MgSiO3 in Pbcn by r2SCAN => average volume per atom 11 Å³/atom; vs measured: volume = 10.76 Å³/atom (298 K, diffraction)
CrScFeYN4 in P2_1/m by r2SCAN => formation enthalpy -1.2 eV atom⁻¹
OsNa2F7 in P-1 by r2SCAN => formation enthalpy -2.4 eV atom⁻¹
Ge3As2Se3 in Cm by r2SCAN+rVV10 => magnetization M 0.0 Bohr magnetons per atom
Cu2IrWRe2S8 in I-42m by r2SCAN => density ρ 8.01 g/cm3, formation energy ΔEcp relative to the most competing phases 46 meV atom⁻¹, cohesive energy of the solid 4.96 eV atom⁻¹
K2Ba3Fe8Co2As10 in C2/m, double counting: fixed, bands: r2scan, kelvin: 600 by r2SCAN+DMFT at 600 K with a fixed double counting, paramagnetic => DMFT spectral gap in the paramagnetic state 0.0 eV, max. long-lived local moment mz (DMFT, PM phase) 0.96 μ_B, maximum DMFT instantaneous local moment √⟨m_z²⟩ 2.10 μ_B
Ga2Te3 in Imm2, (110) surface plane by r2SCAN => surface energy per unit area 0.3 J/m2
Sr2N in R-3m by r2SCAN+rVV10 => average volume per atom 29 Å³/atom
PtCa2P4 in P2_1/c by r2SCAN => density ρ 4.64 g/cm3, cohesive energy of the solid 4.38 eV atom⁻¹
Pd3BaSi5 in Cm by r2SCAN => density ρ 5.69 g/cm3, formation energy ΔEcp relative to the most competing phases 104 meV atom⁻¹, cohesive energy of the solid 4.62 eV atom⁻¹, total DOS at the Fermi energy 0.24 per eV per atom
SrTcO3 in Pnma, (100) surface by r2SCAN => surface energy per unit area 1.6 J/m2
Ru4Ti3Sr2K6TeO24 in R-3m by r2SCAN => density ρ 5.11 g/cm3, formation energy ΔEcp relative to the most competing phases 53 meV atom⁻¹, cohesive energy of the solid 5.01 eV atom⁻¹
Ni4MoP in P-62m by r2SCAN => magnetization M 0.5 Bohr magnetons per atom
Mn2TeCl2 in I-4m2 by r2SCAN+rVV10 => magnetization M 0.0 Bohr magnetons per atom
Ag4CaO3 in P6_3/mmc by r2SCAN (remark: the magnetic order is undecided) => magnetization M 0.0 Bohr magnetons per atom
TaAl2ZnS6 in Cm by r2SCAN+rVV10 => calculated band gap 0.0 eV
Mg2Ag2SiO5 in Ama2 by r2SCAN => formation enthalpy -2.2 eV atom⁻¹
Co2NbAs3 in P-6m2 by r2SCAN+rVV10 => formation enthalpy -0.4 eV atom⁻¹
CoCrHoSi2 in P4/nmm by r2SCAN => density ρ 7.16 g/cm3, formation energy ΔEcp relative to the most competing phases -35 meV atom⁻¹, total DOS at the Fermi energy 0.31 per eV per atom
NbInTe3 in P-1 by r2SCAN+rVV10 => density ρ 6.11 g/cm3, formation energy ΔEcp relative to the most competing phases 129 meV atom⁻¹, cohesive energy of the solid 3.76 eV atom⁻¹, total DOS at the Fermi energy 0.37 per eV per atom
Bi4Ni4Hf3 in I-42m by r2SCAN => magnetization M 0.0 Bohr magnetons per atom
GeV3OS4 in P-1 by r2SCAN+rVV10 => average volume per atom 17 Å³/atom
GaPtSi2 in R-3m by r2SCAN => density ρ 7.46 g/cm3, cohesive energy of the solid 4.83 eV atom⁻¹, total DOS at the Fermi energy 0.314 per eV per atom
Au3Mn2Sb3 in P3_1 by r2SCAN+rVV10 => maximum atomic magnetic moment μ_max 4.24 μ_B, μ0M 0.53 T, absolute value of the spin polarization at EF 34 %, ferromagnetic stabilization energy relative to the lowest competing magnetic order 63 meV per magnetic atom